formula	space group	functional	result	lab value
Ti2Mo intermetallic	P-3m1	r2SCAN meta-GGA	ρ_calc 6.53 g/cm^3; formation energy ΔE_cp relative to the most competing phases 14 meV/atom; atomization energy per atom 5.07 eV/atom; Fermi-level density of states 1.10 per eV per atom	-
lithium magnesium borate	P213	r2SCAN meta-GGA	net magnetization 0.00 μ_B/atom	-
BiSbSe2S	P3m1	r²SCAN+D4	static dielectric constant κ 113.9	-
Zn2BeTe3	Cc	HSE06 hybrid DFT	computed smallest direct band-gap energy E_g,dir 2.82 eV; ρ_calc 5.44 g/cm^3; formation energy ΔE_cp relative to the most competing phases 12 meV/atom	-
Tl3CuSn2S6	P63	r2SCAN meta-GGA	high-frequency dielectric constant 10.12; minimum optical vibrational frequency 23 cm-1; highest zone-centre phonon wavenumber with the longitudinal-optical (LO) correction 310 cm-1; highest principal index of refraction 3.23; mean Born effective charge Z* of tin 4.71 e	-
AlSiS4	I-4	r2SCAN meta-GGA	V/N 22.3 Å³/atom	-
tin(II) tungstate	P21/c	r2SCAN meta-GGA	computed Kane energy E_P of the lowest direct interband transition 0.21 eV	-
thallium telluride Tl5Te3	I4/mcm	r²SCAN+rVV10	ΔE_f -0.30 eV/atom	formation enthalpy -215 kJ/mol (experimental value quoted from earlier work)
Pb(SCN)2	Pm	HSE06 hybrid DFT	computed band-gap energy 3.40 eV	-
Ti2CS MAX phase	-	DFT (PBEsol)	lowest principal resistivity ρ_min at 300 K (phonon scattering only) 14.10 μΩ-cm; ρ_max/ρ_min over crystal directions 1.18; resistivity due to phonon scattering at 77 K, calculated with Ziman's formula 0.67 μΩ-cm; phonon-limited TCR at 300 K 0.48 % per K; electron momentum relaxation time at 300 K (Drude model) 42.2 fs; DFT-PBEsol intraband plasma frequency 2.79 eV	-
tetragonal double perovskite Ba2TbTaO6	-	Boltzmann equation in r²SCAN	r2SCAN BTE coherent share of κ_lat at 300 K 25 %; direction-averaged lattice contribution to the thermal conductivity at 300 K from Boltzmann transport theory at the r2SCAN level 1.84 W m-1 K-1; lattice thermal conductivity anisotropy κ_max/κ_min at 300 K (r2SCAN) 1.1; minimum over directions of the r2SCAN lattice thermal conductivity (LTC) at 300 K 1.80 W m-1 K-1; mode-averaged phonon linewidth normalized by frequency at 300 K with the r2SCAN meta-GGA 5.5 %	-
Ba2Mg(BO3)2	R-3m	HSE06 hybrid DFT	static dielectric constant κ 12.1	-